DFT results

At the HSE06+SOC level, mobile holes (h⁺) in KSc2F7 (Cmmm) (remark: The holes are so heavy that they may hop rather than move in bands, which the calculation assumes) shows a Seebeck coefficient at 900 K (doping 1e+18 per cm³) of 913 μV/K, a Seebeck coefficient at 900 K (doping 1e+19 per cm³) of 714 μV/K, a Seebeck coefficient at 900 K (doping 1e+20 per cm³) of 516 μV/K and a Seebeck coefficient at 900 K (doping 1e+21 per cm³) of 318 μV/K. According to r2SCAN, NaAg3S2 (Fd-3m) has a formation energy of -0.46 eV/atom. At the r2SCAN level, Na2BaPbO4 (I-42m) shows a strongest infrared line of 518 cm-1, a strongest infrared line's intensity of 1009 km/mol, a total infrared intensity of 3703 km/mol and a highest polar longitudinal frequency of 588 cm-1. At the r²SCAN+SOC level, strontium arsenide (Pnma) (remark: The undoped crystal's own electrons and holes change the coefficient by 10 μV/K or more up to 10¹⁸ per cm³ at 900 K, and the second set's often at heavier doping and lower temperature too. Those values hang on the gap, and on giving electrons and holes the same relaxation time. r2SCAN usually makes a gap too narrow. HSE06 gives these bands a gap of 1.38 eV) shows a undoped conductivity over relaxation time (600 K) of 2.7e-05 ×10¹⁸ per Ω m s and a undoped conductivity over relaxation time (900 K) of 0.0027 ×10¹⁸ per Ω m s. According to HSE06, Rb2Se2 (P-62m) has an electronic permittivity of 3.24, a refractive index of 1.80, a birefringence of 0.278, a reflectance below the gap of 0.082 and an electronic polarisability of 15.6 Å³ per formula unit. According to r²SCAN+rVV10, KAuSe2 (P4/mbm) has a theoretical least direct gap of 1.28 eV and a theoretical band gap with spin-orbit coupling of 0.96 eV. At the r2SCAN level, orthorhombic ruthenium diboride shows a superconducting temperature at other mu star (0.10) of 1.2 K and a superconducting temperature at other mu star (0.16) of 0.16 K. At the r²SCAN+SOC level, HgGeSe (C2/m) (remark: The undoped crystal's own electrons and holes change the coefficient by 10 μV/K or more up to 10²⁰ per cm³ at 300 K, up to 10²⁰ at 600 K and up to 10²⁰ at 900 K, and the second set's often at heavier doping and lower temperature too. Those values, of which some even have their sign reversed, hang on the overlap, and on giving electrons and holes the same relaxation time. r2SCAN can close a real gap. HSE06 gives these bands no gap) shows a undoped Seebeck coefficient (third, 300 K) of -38 μV/K, a undoped Seebeck coefficient (third, 600 K) of -53 μV/K and a undoped Seebeck coefficient (third, 900 K) of -61 μV/K. According to r²SCAN+rVV10, ordered Sb2Se1.5S1.5 (P2_1/m) has a percent change of axes for 1 percent of volume (a) of 0.31, a percent change of axes for 1 percent of volume (b) of 0.07 and a percent change of axes for 1 percent of volume (c) of 0.62. According to r2SCAN, Ba6Os2ON6 (R-3) has a highest mode slope of 5.7 cm-1/GPa, a highest mode Gruneisen parameter of 0.38, a least Gruneisen parameter of modes from 50 cm-1 of -0.64 and a bulk modulus of 59 GPa. At the r²SCAN+rVV10 level, CsSmZnTe3 (Cmcm) (at 300 K) shows a lattice thermal conductivity within one 100 nm grain (a) of 1.3 W/(m K), a lattice thermal conductivity within one 100 nm grain (b) of 0.34 W/(m K) and a lattice thermal conductivity within one 100 nm grain (c) of 0.84 W/(m K). At the r2SCAN level, SrCa2WN4 (Pmn2_1) shows a largest shear thickness coupling k2 of 34.5 %, a largest clamped film e31f of 1.89 C/m² and a largest harvesting figure of 29.0 GPa. According to r2SCAN, NdAg2Ge2 (I4/mmm) has a highest phonon frequency of 262 cm-1, a mean phonon frequency of 123 cm-1, a Debye temperature of the mean phonon frequency of 235 K, a widest phonon gap of 70 cm-1, a zero point energy of 22.8 meV/atom and an isochoric specific heat at 298 K of 0.238 J/(g K). According to r2SCAN, double perovskite strontium magnesium molybdate (P2_1/c) (at T = 600 K) has a median free path (heat carriers) of 1.1 nm, a median speed (heat carriers) of 2.5 km/s and a median lifetime (heat carriers) of 0.71 ps. According to r2SCAN, the Al 2p XPS peak of L21 Pd2MnAl (reference: aluminium, in space group 225) has a binding energy from the Fermi level of 72.82 eV, a binding energy shift of 0.12 eV, an initial state part of the shift of -0.20 eV and a screening part of the shift of 0.31 eV. According to r2SCAN, Ruddlesden-Popper strontium orthotitanate has a mean static permittivity of 49.1, a mean polar phonon of 76 meV and a mean phonon of 37 meV. When Sr2TiO4 (I4/mmm) is measured, the static permittivity is 37.4 (Ruddlesden-Popper n=1, ceramic, 300 K, dielectric measurement). At the r2SCAN level, BaCu2CoSe4 (Ama2) (at 300 K) shows a frequency below which heat is carried in 100 nm grains (50%) of 35 cm-1 and a frequency below which heat is carried in 100 nm grains (90%) of 89 cm-1. According to r²SCAN+SOC, n-type conduction in magnesium sulfide (R3m) has a highest power factor over relaxation time (300 K) of 2.2 ×10¹⁰ W/(m K² s), a highest power factor over relaxation time (600 K) of 6.1 ×10¹⁰ W/(m K² s) and a highest power factor over relaxation time (900 K) of 13 ×10¹⁰ W/(m K² s). According to r²SCAN+SOC, mobile holes (h⁺) in YIrSi3 (I4mm) (remark: The undoped crystal's own electrons and holes change the coefficient by 10 μV/K or more up to 10²¹ per cm³ at 300 K, up to 10²¹ at 600 K and up to 10²¹ at 900 K, and the second set's often at heavier doping and lower temperature too. Those values hang on the overlap, and on giving electrons and holes the same relaxation time. HSE06 gives these bands no gap) has a Seebeck coefficient at 600 K (doping 1e+18 per cm³) of 3 μV/K, a Seebeck coefficient at 600 K (doping 1e+19 per cm³) of 3 μV/K, a Seebeck coefficient at 600 K (doping 1e+20 per cm³) of 3 μV/K and a Seebeck coefficient at 600 K (doping 1e+21 per cm³) of 4 μV/K. According to r2SCAN, AgTeO4 (P2_1/c) (at T = 300 K) has a cubic forces at classical thermal displacements percent of harmonic of 15, a four phonon percent of heat carrying phonons scattering of 4 and a tunnelling percent of conductivity of 2. At the r²SCAN+SOC level, n-type conduction in Sr2CaAs2 (Ibam) shows a Seebeck coefficient at 900 K (doping 1e+18 per cm³) of -684 μV/K, a Seebeck coefficient at 900 K (doping 1e+19 per cm³) of -488 μV/K, a Seebeck coefficient at 900 K (doping 1e+20 per cm³) of -302 μV/K and a Seebeck coefficient at 900 K (doping 1e+21 per cm³) of -149 μV/K. At the r²SCAN+rVV10 level, CuIn3P2Te2 (P-4m2) (at T = 600 K) shows a frequency below which heat is carried (50%) of 36 cm-1 and a frequency below which heat is carried (90%) of 82 cm-1. At the r²SCAN+U level, Sr3Fe3NbSi2O14 (P321) shows a mean linear thermal expansion at 300 K of 6.1 ppm/K, a mean linear thermal expansion from 300 to 1000 K of 7.3 ppm/K, a fully quasi harmonic thermal expansion at 300 K of 6.2 ppm/K, a mean Gruneisen parameter at 300 K of 0.75, a thermal pressure at 300 K of 1.7 MPa/K and a zero point swelling of 0.64 % of volume. According to r²SCAN+rVV10, SbPoCl (P6_3mc) (at T = 300 K) has a lattice thermal conductivity of 1.6 W/(m K), an isotopically pure lattice thermal conductivity of 1.6 W/(m K), a lattice thermal conductivity in 100 nm grains of 1.3 W/(m K), a lattice thermal diffusivity of 1.3 mm²/s, an isochoric heat capacity of 1.28 MJ/(m³ K) and a heat capacity weighted anharmonic linewidth percent of frequency of 4.1. At the r²SCAN+U and HSE06 level, MnSc2TiO6 (R3) (remark: signs depend on the cell's orientation) shows a piezoelectric strain coefficient (d11) of -2.1 pC/N, a piezoelectric strain coefficient (d14) of 3.8 pC/N, a piezoelectric strain coefficient (d15) of -8.7 pC/N, a piezoelectric strain coefficient (d22) of -1.8 pC/N, a piezoelectric strain coefficient (d31) of -0.7 pC/N and a piezoelectric strain coefficient (d33) of -4.2 pC/N. At the HSE06+SOC level, n-type conduction in Ag2CdZn3Ga2S8 (P1) shows a Seebeck coefficient at 900 K (doping 1e+18 per cm³) of -431 μV/K, a Seebeck coefficient at 900 K (doping 1e+19 per cm³) of -239 μV/K and a Seebeck coefficient at 900 K (doping 1e+20 per cm³) of -87 μV/K. At the r2SCAN level, ScGaAl2O6 (C2/c) shows a rms displacement along one axis at 0 K (Sc) of 0.041 Å, a rms displacement along one axis at 0 K (Ga) of 0.037 Å, a rms displacement along one axis at 0 K (Al) of 0.042 Å and a rms displacement along one axis at 0 K (O) of 0.052 Å. At the r2SCAN level, ZnBeSe2 (Pmn2_1) (remark: signs depend on the cell's orientation) shows a Pockels coefficient (r42) of -1.00 pm/V, a Pockels coefficient (r23) of -0.99 pm/V, a Pockels coefficient (r13) of 0.88 pm/V, a Pockels coefficient (r51) of 0.86 pm/V and a Pockels coefficient (r33) of -0.04 pm/V. According to r²SCAN+SOC, n-type conduction in Lu3BiO3 (C2/m) (remark: The undoped crystal's own electrons and holes change the coefficient by 10 μV/K or more up to 10¹⁹ per cm³ at 300 K, up to 10²⁰ at 600 K and up to 10²¹ at 900 K, and the second set's often at heavier doping and lower temperature too. Those values, of which some even have their sign reversed, hang on the gap, and on giving electrons and holes the same relaxation time. r2SCAN usually makes a gap too narrow. HSE06 gives these bands a gap of 0.48 eV) has a Seebeck coefficient at 900 K (doping 1e+18 per cm³) of 216 μV/K, a Seebeck coefficient at 900 K (doping 1e+19 per cm³) of 214 μV/K, a Seebeck coefficient at 900 K (doping 1e+20 per cm³) of 168 μV/K and a Seebeck coefficient at 900 K (doping 1e+21 per cm³) of -136 μV/K. At the r²SCAN+U and HSE06 level, BaMoSbO6 (P312) (remark: signs depend on the cell's orientation) shows a piezoelectric strain coefficient (d14) of 2.0 pC/N and a piezoelectric strain coefficient (d22) of -0.1 pC/N. At the HSE06+SOC level, mobile holes (h⁺) in lithiowodginite (LiTa3O8) shows a Seebeck coefficient at 900 K (doping 1e+18 per cm³) of 790 μV/K, a Seebeck coefficient at 900 K (doping 1e+19 per cm³) of 592 μV/K, a Seebeck coefficient at 900 K (doping 1e+20 per cm³) of 394 μV/K and a Seebeck coefficient at 900 K (doping 1e+21 per cm³) of 205 μV/K. According to r²SCAN+SOC, NiSiTe (Pca21) (remark: The undoped crystal's own electrons and holes change the coefficient by 10 μV/K or more up to 10²¹ per cm³ at 300 K, up to 10²¹ at 600 K and up to 10²¹ at 900 K, and the second set's often at heavier doping and lower temperature too. Those values hang on the overlap, and on giving electrons and holes the same relaxation time. r2SCAN can close a real gap. HSE06 gives these bands no gap) has a undoped Seebeck coefficient (c, 300 K) of 36 μV/K, a undoped Seebeck coefficient (c, 600 K) of 56 μV/K and a undoped Seebeck coefficient (c, 900 K) of 54 μV/K.